Calculated properties

formula; symmetry; case; theory; result; expt.
In4Te3; Pnnm; on the r2SCAN+rVV10 structure; HSE06; calculated electronic band gap 0.5 eV; band gap = 0.46 eV
CsCl-type TiCo; -; -; LDA; compression modulus 212 GPa; bulk modulus = 154 GPa
A15 Ti3Ir; -; -; r2SCAN0; magnetization M 0.3 μB per atom; -
Ce15B8N25; R-3c; -; HSEsol; formation energy per atom -1.5 eV atom⁻¹; -